Simulation summary

ordered Hf1.5Zr0.5Sn (space group P-4m2), -1% equibiaxial strain in (001) by PBEsol => cell volume per atom 21.6 Å³ per atom
ordered Ca0.25Sr0.75S (space group P4/mmm) by HSE06 => theoretical minimum direct energy gap 3.398 eV
AlGa4P3Sb2 (space group R3m), same cell size and shape as Ga4AlAs3Sb2 by PET-MAD-S 1.6 (machine-learned potential) => lowest q = 0 optical phonon frequency ν_opt (minus sign if imaginary) 44.12 cm-1
arsenic(III) selenide (space group P-3m1), +2.4% (0001) biaxial strain, out-of-plane dimension fixed by SevenNet-l3i5+D3(BJ) (machine-learned potential) (remark: without LO-TO splitting) => highest-frequency Γ mode without LO–TO splitting 256 cm-1
Ag2TiSe3 (space group Imm2), on the lattice of Ag2SnSe3 by HSE06 => theoretical minimum direct energy gap 2.019 eV
NaAlSnTe2Se2 (space group C2) by PET-OMat-S (machine-learned potential) => polycrystalline shear wave velocity 1.431 km/s, elastic-constant Debye temperature TD 145.4 K
ScAuCu (space group Cmcm), on the lattice of ScNiCu by HSE06 => theoretical bandgap energy 0.00 eV
Fr2AsCl5 (space group I4mm) by PBEsol => cell volume per atom 35.4 Å³ per atom
Al4Se3S2 (space group C2/m) by AM05 (remark: doubtful: it includes the strain energy of another functional's geometry) => heat of formation -0.69 eV per atom
ZnNaRbO2 (space group C2/c) by r2SCAN+D3(BJ) => me* 0.35 mₑ
SrHe2TiF6 (space group Fm-3m) by r2SCAN+D3(BJ) => static dielectric constant κ 5.6
SnZn2Te4 (space group I-4) by PBEsol => cell volume per atom 30.8 Å³ per atom
Al4Hf2La (space group I4/mmm) by MACE-MPA-0 (machine-learned potential) => heat of formation -0.40 eV per atom
BN (space group Fmm2), +1% biaxial strain in the (010) plane by rev-vdW-DF2 (remark: without LO-TO splitting) => highest-frequency Γ mode without LO–TO splitting 1287 cm-1; vs experiment: unstrained BN (hexagonal, P63/mmc): highest zone-centre phonon 1370 cm⁻¹ (Lorentz oscillator parameters from literature infrared data)
Al2Pt2CaMg (space group P-3m1) by PBEsol => single-crystal elastic constant C33 73.56 GPa, single-crystal elastic constant C44 32.14 GPa, direction-averaged Drude plasma frequency 5.922 eV, ωp (basal plane) 6.400 eV, Drude plasma energy ħω_p along the c axis 4.828 eV, direction-averaged ρλ 11.53 10⁻¹⁶ Ω m²
CuAu-ordered copper aluminium diselenide by HSE06 => theoretical minimum direct energy gap 1.922 eV; vs experiment: CuAlSe2 (chalcopyrite, I-42d): band gap 2.67 eV (298 K)
Mo2Ti3 (space group R-3m), -1% equibiaxial strain in (0001) by LDA (VWN) => density of states within about 0.2 eV of the Fermi energy 1.311 states/eV per atom
Pd4PtNiMg6 (space group I4/mmm), +1.6% uniaxial deformation along [001] by PBEsol => cell volume per atom 15.2 Å³ per atom
Hf2Ge (space group I4/mcm), +1% uniaxial deformation along [110] by PBEsol => theoretical bandgap energy 0.00 eV; vs experiment: unstrained Hf2Ge (I4/mcm): band gap 0 eV (metallic, no gap)
CdMgBa (space group P-6m2) by LDA (remark: doubtful: it relaxed to a cell whose proportions differ from the given one's by over 8%) => theoretical bandgap energy 0.00 eV
NbHfO4 (space group I-4m2), pressurized to 12 GPa by PBEsol+DMFT => maximum dynamically screened moment of a d shell in the paramagnetic state 0.518 μ_B, maximum equal-time d-shell moment 1.485 μ_B, mass enhancement factor 1.619
TiSrBaTe4 (space group P21/m) by PBEsol => me* 1.01 mₑ
Sr3BaSbBr5 (space group Imm2), -0.8% equibiaxial strain in (010) by PBEsol (remark: doubtful) => mean high-frequency relative permittivity 4.459, orientationally averaged refractive index in the long-wavelength limit 2.112
RbZnP (space group P63/mmc) by PBEsol (remark: doubtful) => mean high-frequency relative permittivity 8.105, orientationally averaged refractive index in the long-wavelength limit 2.847